Calculated properties

With HSE06 hybrid DFT, we obtain for epsilon-dititanium nitride [P4_2/mnm, #136] ([110] axis strained uniaxially by -0.75%) a calculated bandgap of 0.00 eV. With DFT (PBEsol), we obtain for Be4S3Se [Amm2, #38] a cell volume per atom of 15.5 A^3/atom. Calculations on ZrTa3Al2C2 (zirconium tantalum aluminum carbide) [P3m1, #156] with DFT (PBEsol) yield a stiffness matrix element C33 of 314.9 GPa, a stiffness matrix element C44 of 144.0 GPa, a Poisson's ratio (Voigt–Reuss–Hill average) of 0.228, a polycrystalline longitudinal elastic wave velocity vl of 5.908 km/s, a S-wave velocity of the polycrystalline material of 3.505 km/s and an elastic Debye temperature θD of 471.6 K. Calculations on intermetallic BaAl2Zn2 [I4/mmm, #139] with DFT-LDA yield a formation energy of -0.26 eV/atom. With vdW-DF-cx, we obtain for intermetallic NbNi5 [P-62m, #189] a density of electronic states g(E) within roughly 0.2 eV on either side of the Fermi level of 0.841 states/eV per atom. Experiment gives K2TiF6 (Fm-3m) a = 8.32 Å (cubic, high-temperature phase, formed at 300-350 C). Experiment gives K2TiF6 (trigonal, P-3m1) a density of 3.012 g/cm³ (288 K). Calculations on potassium hexafluorotitanate(IV) (K2TiF6) [Fm-3m, #225] with HSE06 hybrid DFT yield a ρ of 2.685 g/cm3, a mean NN distance of 2.113 Å, a unit-cell parameter a of 8.406 Å and a ⟨dNN⟩ (K site, 12-fold coordination) of 2.981 Å. Calculations on Ge3Sn3C2 [R3m] with HSE06 hybrid DFT yield a density of electronic states g(E) within roughly 0.2 eV on either side of the Fermi level of 0.152 states/eV per atom. Calculations on Ge4SiSn3 [R3m, #160] with r2SCAN-L yield a formation energy of 0.11 eV/atom. With vdW-DF2, we obtain for CaAgRhH6 (calcium silver rhodium hydride) [F-43m, #216] (under uniaxial strain of +1.5% in the [001] direction, other dimensions fixed) an E_strain of 0.391 meV atom⁻¹ and a uniaxial normal stress (compression negative) of 1.157 GPa. With PET-OMat-S (machine-learned potential), we obtain for STe3Zn4 [C2/m, #12] a bulk modulus B0 of 42 GPa. Calculations on CdHg4Se2Te3 [Imm2, #44] ((010) plane strained biaxially by -1%) with r2SCAN meta-GGA yield a unit-cell parameter a of 4.508 Å, a unit-cell parameter b of 4.600 Å, a c-axis lattice parameter of 31.43 Å, a ρ of 7.416 g/cm3, a mean NN distance of 2.751 Å and a shortest Hg–X distance (X in the first shell) of 2.684 Å. In experiments on CaCd2P2 (P-3m1), the volume is 22.28 Å³/atom (diffraction). With r2SCAN meta-GGA, we obtain for CaCd2P2 (calcium cadmium phosphide) [P-3m1, #164] a cell volume per atom of 22.5 A^3/atom. With HSE06 hybrid DFT, we obtain for Ca3Cd2As4 (calcium cadmium arsenide) [C2/m, #12] (in the Ca3Cd2P4 lattice) a density of electronic states g(E) within roughly 0.2 eV on either side of the Fermi level of 0.051 states/eV per atom. Calculations on Sc6In2GaS3 (scandium indium gallium sulfide) [C2/m, #12] with OFR2 yield a density of electronic states g(E) within roughly 0.4 eV on either side of the Fermi level of 0.471 states/eV per atom and an excess enthalpy over a mechanical mixture of R-3m Sc2InS and R-3m Sc2GaS of 18.34 meV atom⁻¹. With r2SCAN meta-GGA, we obtain for Sn5C4Ge [Cm] a ρ of 6.540 g/cm3, a mean NN distance of 2.235 Å, a unit-cell parameter a of 12.33 Å, a unit-cell parameter b of 3.705 Å, a c-axis lattice parameter of 9.129 Å and a conventional unit-cell parameter β of 119.6 deg. With rigid-ion Morse (force field), we obtain for zinc metasilicate ilmenite (under uniaxial strain of -2.25% in the [1-100] direction, other dimensions fixed) a lowest zone-center optical phonon frequency (negative if imaginary) of 165.2 1/cm.